Simulation summary

When Bi4S3SeTe2 (R3m, no. 160) is calculated with HSE06+D3(BJ), the theoretical VBM–CBM gap is 0.57 eV.
We ran r²SCAN on Bi2RbAgS4 (C2, no. 5) and found that its theoretical VBM–CBM gap is 1.30 eV.
We ran GGA-PBEsol on AuKSi2 (P4/mmm, no. 123) and found that its theoretical VBM–CBM gap is 0.17 eV.
When InIrZrMg (F-43m, no. 216) (ε_[110] = +1.5%, uniaxial) is calculated with HISS, the theoretical VBM–CBM gap is 1.17 eV.
When BiTl2OF5 (I4mm, no. 107) (fixed Cs2BiOF5 cell) is calculated with r²SCAN, the theoretical VBM–CBM gap is 2.54 eV.
We ran LDA (VWN) on germanium(IV) selenide (P63mc, no. 186) and found that its theoretical VBM–CBM gap is 0.00 eV. Experiment gives GeSe2 (amorphous) an optical gap of 2.2 eV (optical absorption).
When dilithium peroxide (P42/mnm, no. 136) (ε_[100] = -0.8%, uniaxial) is calculated with DD-RSH-CAM, the theoretical VBM–CBM gap is 9.03 eV. Measurements on unstrained LiO (P63/mmc) find an optical gap of 3.0 eV (powder, 295 K, UV/Vis diffuse reflectance).
We ran GGA-PBEsol on hafnium zirconate (Cmmm, no. 65) (external pressure of 12 GPa) and found that its theoretical VBM–CBM gap is 3.80 eV.
When HgMgTe2 (P-4m2, no. 115) (ε_biax = +1% in the (001) plane) is calculated with HSE06, the theoretical VBM–CBM gap is 1.35 eV.
We ran GGA-PBEsol on ScInN2 (I-42d, no. 122) and found that its theoretical VBM–CBM gap is 1.85 eV.
When LiNaSe (P4/nmm, no. 129) is calculated with HSE06, the theoretical VBM–CBM gap is 3.41 eV.
We ran LDA (VWN) on Ag3K3As2 (R-3m, no. 166) and found that its theoretical VBM–CBM gap is 1.05 eV.
We ran HSE06 on GaHf2C (R-3m, no. 166) (ε_[11-20] = -0.75%, uniaxial) and found that its theoretical VBM–CBM gap is 0.00 eV.
When In4NAs2Sb (I-4) is calculated with M05-2X, the theoretical VBM–CBM gap is 1.91 eV.
When ScYNaKSe4 (P2/m, no. 10) is calculated with HSE06, the theoretical VBM–CBM gap is 2.49 eV.
When GaCuSeTe (I212121, no. 24) is calculated with HSEsol+SOC, the theoretical VBM–CBM gap is 1.05 eV. As measured, GaCuSeTe (I-42d) has a band gap of 1.5 eV (film, optical transmittance and reflectance).